Calculated properties

Fe<sub>2</sub>CoNi (space group R-3m) / SevenNet-0 (machine-learned potential) / volume 11.3 Å³ per atom
Ga3AlN4 (space group Pm), at 4 GPa / LDA / volume 10.7 Å³ per atom
lead sulfide (PbS) (space group F-43m) / PET-OMat-S (machine-learned potential) / volume 36.4 Å³ per atom [expt.: PbS (Fm-3m): volume 25.86 Å³/atom (120 K, diffraction)]
GeSi2O6 (space group C2), +1.6% uniaxial strain along [001] / rigid-ion Morse (force field) / volume 13.9 Å³ per atom